| Formula | Space group | Method | Bulk modulus [GPa] | experimental value |
|---|---|---|---|---|
| Li₄ZnGa₂ intermetallic | #63 | r²SCAN | 42 | - |
| Ta2OsAl3 | P63/mmc | PBEsol | 202 | - |
| potassium niobium selenide (KNbSe₂) | #187 | r2SCAN+rVV10 | 67 | - |
| mercury zinc gallium oxide (HgZnGa₄O₈) | #216 | r²SCAN | 185 | - |
| niobium molybdenum beryllium carbide (Nb₂MoBe₂C₄) | #166 | r²SCAN | 287 | - |
| α-GeSe | Pnma | r2SCAN+D4 | 26 | bulk modulus 37.9 GPa |
| cinnabar-type HgTe | - | r2SCAN+rVV10 | 27 | HgTe (F-43m): bulk modulus 43.7 GPa (single crystal, 290 K, from measured single-crystal stiffnesses) |
| LiAlW₂Si₃N₈ | #8 | r²SCAN | 153 | - |
| Pt2VO6 | P2/m | r2SCAN+U | 188 | - |
| infinite-layer LaPdO₂ | - | r²SCAN | 148 | - |
| AlSn2Ge2TaO12 | Cmm2 | r²SCAN | 229 | - |
| barium copper tantalum oxide (Ba₂CuTaO₆) | #225 | r2SCAN+U | 150 | - |
| Ta₂GeSi₃ | #99 | r²SCAN | 183 | - |
| LaSnBi intermetallic | #63 | r²SCAN | 54 | - |
| cadmium zinc antimonide (CdZnSb₄) | #76 | r²SCAN | 41 | - |
| Cs₃Bi₂NbV₂O₁₂ | #9 | r²SCAN | 33 | - |